Experiment gives Cd2SnO4 (Pbam) a volume of 12.51 Å³/atom (diffraction). When dicadmium stannate (Cd₂SnO₄) [No. 55] is calculated with CHGNet 0.3.0+D3(BJ) (machine-learned potential), the volume is 13.0 Å³/atom.
We ran SevenNet-l3i5 (machine-learned potential) on CHfN₂Ti₂ [No. 164] and found that its volume is 10.6 Å³/atom.